Q: What does PBEsol give for MnPt2CoB2 [Cm] (remark: doubtful)?
A: The max. atomic spin moment m$_s$ is 2.844 μB.

Task: estimate the PBEsol result for V$_2$Nd$_2$O$_7$ [Fd-3m, no. 227] (ε$_{biax}$ = -1.5% in the (001) plane).
Answer: max. atomic spin moment m$_s$ 2.873 μB and avg. in-plane stress (+ = tension) -5.135 GPa

Task: estimate the r2SCAN result for HgCoAlO4 [Imma].
Answer: max. atomic spin moment m$_s$ 0.000 μB

Q: What does PBE+U give for TaFeF$_6$ [P4$_2$/mcm, no. 132]?
A: The max. atomic spin moment m$_s$ is 3.750 μB.

Q: What does PBE give for VAuO$_2$ [R-3m, no. 166] (remark: doubtful)?
A: The max. atomic spin moment m$_s$ is 1.001 μB.

Task: estimate the PBE result for a sheet of CoCl$_2$.
Answer: max. atomic spin moment m$_s$ 2.467 μB

Task: estimate the PBE+U result for Eu$_4$OCl$_6$ [P6$_3$mc, no. 186].
Answer: max. atomic spin moment m$_s$ 6.740 μB

Q: What does PBE give for MnCdSe$_2$ [P3m1, no. 156] (remark: not the ground state)?
A: The max. atomic spin moment m$_s$ is 4.237 μB.

When Mn2Sr2O5 (Pbam) is measured, the ordered moment is 3.44 μB (for Mn, 20 K, neutron powder diffraction).
Q: What does WC give for Mn$_2$Sr$_2$O$_5$ [Pbam, no. 55] (FM spin arrangement)?
A: The max. atomic spin moment m$_s$ is 3.247 μB.

Q: What does PBEsol give for WMoSb$_2$ [P-3m1, no. 164]?
A: The max. atomic spin moment m$_s$ is 0.002 μB.

Q: What does PBE+U give for Fe$_2$KCs$_5$O$_5$ [Cm, no. 8]?
A: The max. atomic spin moment m$_s$ is 3.660 μB.

Q: What does LDA give for a sheet of Ni$_2$CdBr$_6$ (uniaxial strain of +2% in the sheet plane, transverse to the shortest primitive vector)?
A: The max. atomic spin moment m$_s$ is 1.313 μB, the E$_{strained}$ − E$_{unstrained}$ is 2.030 meV atom⁻¹ and the in-plane uniaxial stress (+ tensile, − compressive) is 0.828 N/m.

Q: What does vdW-DF-cx give for SrCaRu2O6 [P4/mmm]?
A: The max. atomic spin moment m$_s$ is 0.885 μB.

Q: What does r2SCAN give for Ni$_2$BiScO$_6$ [C2, no. 5]?
A: The max. atomic spin moment m$_s$ is 1.640 μB.

Q: What does PBE+U give for Ni$_6$AgLuO$_8$ [R-3, no. 148]?
A: The max. atomic spin moment m$_s$ is 1.750 μB.

Q: What does PBEsol give for Na$_2$H$_4$NiSe$_2$O$_{10}$ [P-1, no. 2] (ε$_{biax}$ = +2% in the (100) plane)?
A: The max. atomic spin moment m$_s$ is 1.617 μB.